Simulation summary

- ZnAg<sub>3</sub>Zr<sub>4</sub>Bi<sub>4</sub> [I4mm]: GGA-PBEsol lowest ω<sub>opt</sub>(Γ) (< 0 if imaginary) 56.96 1/cm
- Yb2AgPtSb2 [P-4m2]: LAK (remark: doubtful) D(E) averaged from about 0.4 eV below to about 0.4 eV above E<sub>F</sub> 0.405 states/eV per atom
- AgSnSb [F-43m], +2.25% uniaxial strain along [001]: vdW-DF2 (remark: doubtful) lowest ω<sub>opt</sub>(Γ) (< 0 if imaginary) -35.66 1/cm
- VMoSSe3 [P3m1, No. 156], on the lattice of TaMoSSe3: GGA-PBEsol net magnetization 0.15 μB/atom
- TaO [R-3m]: GGA-PBEsol (remark: without LO-TO splitting) highest Γ-point phonon frequency 323 1/cm
- MnCoNi<sub>4</sub> [Pmm2], at 20 GPa: GGA-PBEsol lowest ω<sub>opt</sub>(Γ) (< 0 if imaginary) 125.2 1/cm
- Ir<sub>5</sub>GaAl<sub>4</sub> [P4/mmm]: r²SCAN volume per atom 13.5 Å³ per atom
- CrW<sub>2</sub> [C2/m]: AM05 D(E) averaged from about 0.2 eV below to about 0.2 eV above E<sub>F</sub> 0.592 states/eV per atom
- CaAuB [P-6m2]: r2SCAN+rVV10 (remark: doubtful) avg. Fermi velocity v<sub>F</sub> 5.900 10⁵ m/s
- Ir<sub>2</sub>SbAsSe<sub>2</sub> [P2<sub>1</sub>]: N12 m<sub>h</sub>* (harmonic average over directions) 0.402 m₀, largest normal-mode wavenumber at the simulation cell's Brillouin-zone center 254.8 1/cm, mixing energy relative to IrSbSe and IrAsSe in the P213 structure 27.32 meV per atom
- Cs<sub>3</sub>CuF<sub>6</sub> [P-1]: HSE lowest ω<sub>opt</sub>(Γ) (< 0 if imaginary) 28.26 1/cm
- A15 V<sub>3</sub>Au: WC theoretical bandgap 0.00 eV; vs measured: band gap 0 eV (A15, a metal, no gap)
- V<sub>5</sub>RhSi<sub>2</sub> [P-4m2], at the lattice parameters of V<sub>5</sub>RhGa<sub>2</sub>: HSE D(E) averaged from about 0.2 eV below to about 0.2 eV above E<sub>F</sub> 0.527 states/eV per atom
- YScAl<sub>2</sub>N<sub>4</sub> [P4mm]: HSE theoretical smallest direct gap 1.269 eV
- Si<sub>5</sub>Ge<sub>3</sub> [P1]: MACE-MPA-0 (machine-learned potential) volume per atom 19.4 Å³ per atom
- orthorhombic V<sub>2</sub>O<sub>5</sub> [Pmmn], (100) biaxial strain, ε = -1.5%: LDA (remark: doubtful: it relaxed to a cell whose proportions differ from the given one's by over 8%) theoretical smallest direct gap 1.671 eV; vs measured: unstrained V2O5 (Pmmn): smallest direct gap 2.3 eV (powder, diffuse reflectance)
- MgRh<sub>5</sub> [P-62m], (0001) biaxial strain, ε = -1%: HSE volume per atom 13.7 Å³ per atom
- ZrWGeSi<sub>3</sub> [P4mm], at the lattice parameters of TaWGeSi<sub>3</sub>: r²SCAN e-ph resistivity at 300 K (I ∥ ab) 20.34 μΩ cm, phonon-induced electrical resistivity in the c direction at 300 K 28.61 μΩ cm, EPC constant λ 0.561, mean free path of electrons at 300 K 9.535 nm
- HfTiGe2O8 [Pmmm]: r2SCAN+rVV10 heat of formation -2.68 eV per atom
- SnWMoS<sub>6</sub> [Cm]: r2SCAN+rVV10 volume per atom 19.8 Å³ per atom
- CsMg<sub>4</sub>PAs<sub>2</sub> [P4/mmm]: PET-MAD-S 1.6+D3(BJ) (machine-learned potential) lowest ω<sub>opt</sub>(Γ) (< 0 if imaginary) 49.53 1/cm, directionally averaged lattice thermal conductivity κ<sub>L</sub> at 300 K 3.010 W/(m·K), phonon thermal conductivity perpendicular to the c-axis at 300 K 3.939 W/(m·K), phonon thermal conductivity along the c-axis at 300 K 1.152 W/(m·K), κ<sub>l</sub>,avg (300 K, no isotope scattering) 3.069 W/(m·K)
- beta-MoSi2 [P6222]: r²SCAN volume per atom 13.3 Å³ per atom; vs measured: MoSi2 (I4/mmm): volume 13.42 Å³/atom (diffraction)
- SrGeF<sub>6</sub> [Fm-3m], (111) biaxial strain, ε = -1.2%: GGA-PBEsol static dielectric constant κ 4.6
- TaZr<sub>2</sub>Si<sub>3</sub>C<sub>6</sub> [P3m1]: r²SCAN (remark: doubtful: the average over energy may be far from the value at the Fermi level itself, and can even change the other way) D(E) averaged from about 0.4 eV below to about 0.4 eV above E<sub>F</sub> 0.227 states/eV per atom